Hf2ZrVN4 in Pmm2; LDA; N(E) within ~0.2 eV of EF 0.465 states/eV per atom
Mg6TiO8 in Fm-3m, #225; DSH; calculated direct band gap 7.767 eV
CrCoPd2 in P4/mmm; r2SCAN+SOC; net magnetic moment μ 1.41 μ_B/atom
CsYIn2I2Br4 in P1, #1; PBEsol; orientationally averaged electronic relative permittivity εr,∞ 4.792; directionally averaged long-wavelength refractive index 2.189
BeCdSe2 in Cm, #8, at a pressure of 1 GPa; PBEsol; static dielectric constant 9.9
Ta3TiCN3 in P4mm, #99; PET-OMAD-S (machine-learned potential) (remark: without LO-TO splitting); highest optical phonon frequency at Γ 659 cm⁻¹
Ge2Sn5Si in Cmm2, #35, (001)-plane biaxial strain: -1.5%; GFN1-xTB (tight binding) (remark: doubtful: it relaxed to a cell whose proportions differ from the given one's by over 8%; without LO-TO splitting); highest optical phonon frequency at Γ 386 cm⁻¹
Cu2GeS3 in Imm2, #44, under uniaxial strain of -1.5% in the [010] direction; r2SCAN (remark: without LO-TO splitting); highest optical phonon frequency at Γ 404 cm⁻¹
ZrMoSe2Te2 in P3m1; r2SCAN+rVV10; N(E) within ~0.2 eV of EF 0.326 states/eV per atom
ZrFeRhGa in F-43m, #216, at a pressure of 9 GPa; HSE06 (remark: without LO-TO splitting); highest optical phonon frequency at Γ 269 cm⁻¹
LaTaO4 in P2/c; PBEsol (remark: without LO-TO splitting); highest optical phonon frequency at Γ 778 cm⁻¹ [experimental value: LaTaO4 (P21/c): highest zone-centre phonon = 832 cm⁻¹ (polycrystal, 97.5% dense, infrared reflectivity fit)]
Mg4TaVAs6 in Cm; WC; directionally averaged hole effective mass (harmonic mean) 0.526 m_e